DFT results

We ran rMS-RPBEl on InGaFe [Pmmm, no. 47] and found that its net magnetization is 0.5 μB per atom. When Co5Hf [F-43m, no. 216] is calculated with LAK, the net magnetization is 1.4 μB per atom. We ran LDA on CoScC [P42/mmc, no. 131] (spins alternating (001) planes) (remark: doubtful) and found that its net magnetization is 0.0 μB per atom. When CrFe5Al2 [I4/mmm] is calculated with r2SCAN (remark: doubtful: it relaxed to a cell whose proportions differ from the given one's by over 8%), the net magnetization is 1.5 μB per atom. When BeMnO2 [I-42d] is calculated with PBEsol (remark: not the ground state), the net magnetization is 1.2 μB per atom. We ran LDA on Mn2FeInN [P4/mmm] and found that its net magnetization is 0.5 μB per atom. When Ni2CoSi2 [I4/mmm, no. 139] is calculated with PBEsol+SOC, the net magnetization is 0.2 μB per atom. We ran PBEsol+U on ZnCuAl4O8 [F-43m] (at 2 GPa) and found that its net magnetization is 0.1 μB per atom. When RuMn4Zr5 [P4/mmm, no. 123] is calculated with PBEsol (remark: doubtful), the net magnetization is 0.2 μB per atom. We ran rev-vdW-DF2 on VSe5 [Cmcm, no. 63] (spins alternating (001) planes) and found that its net magnetization is 0.0 μB per atom. We ran HLE16 on MnCaBaO4 [Fmm2, no. 42] and found that its net magnetization is 0.0 μB per atom. When Pt2VS6 [P-3m1, no. 164] (at 2 GPa) is calculated with HSE12s, the net magnetization is 0.1 μB per atom. We ran PBEsol on Cu4Ag2Ni [R3m, no. 160] (at 15 GPa) and found that its net magnetization is 0.0 μB per atom. We ran SCAN+rVV10 on CuFeBr2I2 [P1] and found that its net magnetization is 0.0 μB per atom. We ran PBEsol on Ti6CuCo5 [Cmmm, no. 65] (+2% biaxial strain in the (100) plane, other dimensions held) and found that its net magnetization is 0.2 μB per atom. When Pd2PuSi2 [I4/mmm, no. 139] (+1.6% biaxial strain in the (110) plane) is calculated with PBEsol, the net magnetization is 0.0 μB per atom. In the lab, TaCo2Al (Fm-3m) shows a saturation moment per atom of 0.375 μB. When TaCo2Al [Fm-3m] is calculated with PBEsol, the net magnetization is 0.5 μB per atom. We ran AM05 on CoAuAgIn [I-4m2] (at 1.5 GPa) and found that its net magnetization is 0.0 μB per atom. We ran PBEsol on Pd2Pt2Co [I4/mmm, no. 139] and found that its net magnetization is 0.6 μB per atom. We ran HSE03 on PbFe3Te2 [P63/mmc, no. 194] and found that its net magnetization is 1.5 μB per atom. When Mn3Y5Sb8 [R-3m, no. 166] is calculated with r2SCAN, the net magnetization is 0.8 μB per atom. We ran PBEsol on AuRuMn2Sb2 [P-4m2, no. 115] (+1% uniaxial strain along [110]) and found that its net magnetization is 1.2 μB per atom. We ran r²SCAN+rVV10 on NbTaV2O8 [Cmm2, no. 35] (spins alternating (110) planes) and found that its net magnetization is 0.0 μB per atom. When FeMnCsCl6 [P312, no. 149] is calculated with r2SCAN (remark: not the ground state), the net magnetization is 1.1 μB per atom. When D019 GaFe3 (spins 120° order) is calculated with PBEsol, the net magnetization is 0.0 μB per atom. We ran PBEsol on CrHf4N4 [I4/m, no. 87] and found that its net magnetization is 0.0 μB per atom. We ran OFR2 on PdCr2Te6 [P-31m, no. 162] (at 8 GPa) and found that its net magnetization is 0.6 μB per atom. We ran MS-B86bl on Pd5MnIn4 [P4/mmm, no. 123] (on the lattice of Mg4MnPd5) and found that its net magnetization is 0.4 μB per atom. When Ag5Cr [Cmmm, no. 65] is calculated with rVV10, the net magnetization is 0.7 μB per atom. We ran r²SCAN+rVV10 on Sr2FeCuO4 [C2/m] (at 1.5 GPa) and found that its net magnetization is 0.0 μB per atom. We ran r2SCAN on RuTi2O6 [P312] (+0.75% biaxial strain in the (0001) plane) and found that its net magnetization is 0.2 μB per atom. We ran r2SCAN on Ag5Ni4 [I4/mmm, no. 139] and found that its net magnetization is 0.3 μB per atom.